DFT results

Compound	Space group	System	experiment	Method	Remark	Result
Ti5SiAs2	Amm2	-	-	DFT-r2SCAN	-	formation energy from the elements -0.92 eV/atom
K$_{3}$P	P6$_{3}$/mmc	-	-	DFT-HSE06	-	theoretical electronic band gap 0.88 eV
Ni$_{2}$FeCl$_{7}$	P1	-	-	r2SCAN+rVV10	-	average volume per atom 20.8 Å3/atom
SmBiO	P4/nmm	-	-	DFT-r2SCAN	-	ρ 9.12 g/cm3; E$_{hull}$ (compound itself excluded from the hull) 75 meV/atom; density of states at the Fermi energy 0.15 per eV per atom
HfVF$_{6}$	Fm$\bar{3}$m	-	volume 16.25 Å³/atom (diffraction)	DFT-HSE06	-	average volume per atom 17.0 Å3/atom
GdYbLuO$_{4}$	Cmc2$_{1}$	-	-	DFT-r2SCAN	-	net magnetization 0.00 μB/atom
Na2O2	P-62m	-	-	evGW0	-	theoretical electronic band gap 6.58 eV
Li$_{2}$AgIn	F$\bar{4}$3m	-	-	DFT-r2SCAN	-	ρ 5.61 g/cm3; E$_{coh}$ per atom 2.42 eV/atom; density of states at the Fermi energy 0.31 per eV per atom
CrVO$_{4}$	I4$_{1}$md	element: Cr	-	PBEsol+U+V (U and V by linear response)	-	highest PBEsol+U+V on-site magnetic moment 2.43 μ_B
Ca$_{3}$Y$_{2}$Ni$_{2}$	P$\bar{6}$m2	-	-	DFT-r2SCAN	-	ρ 3.12 g/cm3; E$_{hull}$ (compound itself excluded from the hull) 45 meV/atom; E$_{coh}$ per atom 3.57 eV/atom; density of states at the Fermi energy 0.92 per eV per atom
Y$_{3}$Pt$_{2}$Si	Pnma	-	-	DFT-r2SCAN	-	theoretical electronic band gap 0.00 eV
Hf$_{2}$V$_{3}$Cr	R$\bar{3}$m	-	-	DFT-PBE	-	ρ 9.74 g/cm3; E$_{hull}$ (compound itself excluded from the hull) 4 meV/atom; E$_{coh}$ per atom 5.54 eV/atom; density of states at the Fermi energy 1.58 per eV per atom
Tl2LaBr5	Cmcm	-	Tl2LaBr5 (Pnma): density 5.98 g/cm³ (single crystal, Ce-doped)	r2SCAN+rVV10	-	ρ 5.73 g/cm3; E$_{hull}$ (compound itself excluded from the hull) 50 meV/atom; E$_{coh}$ per atom 3.65 eV/atom
Cs$_{2}$NiI$_{4}$	I4/mmm	-	-	r2SCAN+rVV10	-	average volume per atom 41.3 Å3/atom
YAu$_{2}$Si$_{2}$	I4/mmm	spin-restricted	-	DFT-r2SCAN	-	average volume per atom 18.4 Å3/atom
URuB	Pnma	-	-	DFT-r2SCAN	the magnetic order is undecided	site magnetic moment (max.) 1.41 μ_B; saturation magnetisation μ_0M_s 0.46 T; absolute spin polarisation at the Fermi level 56 %; min(E$_{non}$-FM) − E$_{FM}$ 1 meV per magnetic atom
Ba$_{3}$Nb$_{4}$O$_{12}$	P4mm	-	-	DFT-r2SCAN	-	formation energy from the elements -3.10 eV/atom
CsNa$_{2}$Bi	Fm$\bar{3}$m	-	-	DFT-HSE06	-	theoretical electronic band gap 0.63 eV
CuSe$_{2}$O$_{5}$	C2/c	-	-	DFT-PBE	-	net magnetization 0.00 μB/atom
LaNiSb2	P4/nmm	-	-	DFT-r2SCAN	-	rigidity modulus 27 GPa; Young's modulus 73 GPa
Y$_{2}$Ni$_{3}$Zn$_{14}$	R$\bar{3}$m	-	-	DFT-r2SCAN	-	ρ 7.55 g/cm3; E$_{hull}$ (compound itself excluded from the hull) -38 meV/atom; E$_{coh}$ per atom 2.60 eV/atom; density of states at the Fermi energy 0.37 per eV per atom
TiFe$_{2}$NiSi$_{3}$	C2/m	-	-	DFT-r2SCAN	-	net magnetization 0.00 μB/atom
NaSn$_{4}$(PO$_{4}$)$_{3}$	R3c	-	volume 16.06 Å³/atom (293 K, diffraction)	DFT-r2SCAN	-	average volume per atom 16.4 Å3/atom
U2Pd2Sn	P4/mbm	-	-	DFT-r2SCAN	-	ρ 11.77 g/cm3; E$_{hull}$ (compound itself excluded from the hull) 27 meV/atom; E$_{coh}$ per atom 4.98 eV/atom; density of states at the Fermi energy 1.00 per eV per atom
HfPdGa	P$\bar{6}$2c	-	-	DFT-PBE	-	net magnetization 0.00 μB/atom
Li4LaNi2N3	R-3m	-	-	DFT-r2SCAN	-	formation energy from the elements -0.61 eV/atom
FeBr$_{2}$·2H$_{2}$O	Cm	-	-	r2SCAN+U+rVV10	-	site magnetic moment (max.) 3.41 μ_B; saturation magnetisation μ_0M_s 0.00 T; min(E$_{non}$-FM) − E$_{FM}$ -32.5 meV per magnetic atom
SbOF	P212121	-	-	DFT-PBE	-	theoretical electronic band gap 3.78 eV
ArSi3O6	I41/amd	-	-	DFT-r2SCAN	-	formation energy from the elements -2.67 eV/atom
KNa$_{2}$N	Fm$\bar{3}$m	-	-	DFT-r2SCAN	-	ρ 2.53 g/cm3; E$_{hull}$ (compound itself excluded from the hull) 539 meV/atom
HfTi2Cr3Ge3	Amm2	-	-	DFT-r2SCAN	-	site magnetic moment (max.) 2.48 μ_B; saturation magnetisation μ_0M_s 0.46 T; absolute spin polarisation at the Fermi level 8 %; min(E$_{non}$-FM) − E$_{FM}$ 134 meV per magnetic atom
HfSn$_{2}$O$_{6}$	Pnnm	-	-	DFT-HSE06	-	theoretical direct band gap 3.70 eV